How well do first-principles methods describe C12H8CdN8S2 (P-1)?

Volume
- calculated, r2SCAN+rVV10: 11.51 Å³/atom
- experiment: 12.05 Å³/atom (173 K, diffraction)